compound	space group	system	theory	remark	result	expt.
moncheite (PtTe₂)	-	under biaxial strain of -1% in the (10-10) plane	GGA-PBE	-	average DOS within approximately ±0.2 eV of the Fermi level 0.415 states/eV per atom; ⟨v_F⟩ 5.388 10⁵ m/s; strain energy per atom 1.526 meV/atom; direction-averaged in-plane stress σ_ip (positive for tension) -0.917 GPa	-
Ag₂As₂S₃Te₃	Cm	-	MACE-MPA-0 (machine-learned potential)	-	ΔH_f 0.00 eV/atom	-
MgSiO₃	Pnma	-	PET-OMat-S (machine-learned potential)	-	total-energy difference E − E_P21/c 210.8 meV/atom	-
V₂O₃	R-3m	-	PET-OMAD-S (machine-learned potential)	-	compression modulus 80 GPa	V2O3 (R-3c): bulk modulus = 197 GPa (powder, synchrotron X-ray diffraction in helium to 18.9 GPa)
La4YLuO9	Cm	-0.5% biaxial strain in the (100) plane	GGA-PBEsol	-	cell parameter a 13.55 angstrom; b-axis length 3.826 angstrom; cell length c 8.845 angstrom; calculated density 7.159 g/cm³; mean nearest-neighbour (NN) spacing 2.298 angstrom; shortest Y–neighbor distance in the first coordination shell 2.204 angstrom	-
AuBr	-	sheet	revPBE+D3(BJ)	-	harmonic average of the effective mass of holes over crystal directions 0.406 m_0; average two-dimensional elastic modulus E_2D 12.91 N/m	-
AgLiSe	F-43m	-	MACE-MPA-0 (machine-learned potential)	-	cell volume per atom 20.8 Å3/atom	-
Hg₄S₂SeTe	P3m1	P3m1 ordered phase, 30% dissimilar pairs	GGA-PBE	-	energy difference ΔE with respect to the P3m1 arrangement having 20% dissimilar-atom pairs -0.156 meV/atom	-
AgRbO	I4/mmm	I-4m2 symmetry prior to optimization	GGA-PBE	-	calculated minimum direct band gap 1.441 eV	-
LuCaB₆C₆	R3m	-	GGA-PBEsol	-	calculated density 4.367 g/cm³; mean nearest-neighbour (NN) spacing 1.653 angstrom; cell parameter a 7.349 angstrom; cell length c 8.585 angstrom; mean Ca-site bond distance (CN = 6) 2.477 angstrom	-
HgPbS₂	P-4m2	-	GGA-PBE	-	calculated density 6.228 g/cm³; mean nearest-neighbour (NN) spacing 2.679 angstrom; cell parameter a 4.456 angstrom; cell length c 6.336 angstrom; mean Pb-site bond distance (CN = 4) 2.859 angstrom	-
Sn₂GeTe₃	P-3m1	under biaxial strain of -1% in the (0001) plane	GGA-PBEsol	-	out-of-plane strain ε_⊥ for the (0001) orientation 1.001 %	-
HgMnCs₂F₆	I4/mmm	-	r²SCAN	-	largest atomic spin magnetic moment 4.540 μ_B	-
ZrO2	P42/nmc	+3.6% uniaxial strain along [110]	r²SCAN	-	electron effective mass 0.78 m_0	-
Zr₂SnBaO₆	I-42m	-	r²SCAN	doubtful	harmonic average of the effective mass of holes over crystal directions 1.177 m_0	-
NiMg₂Ba₂F₁₀	C2/m	-	PBE+U	-	ΔH_f -3.70 eV/atom	-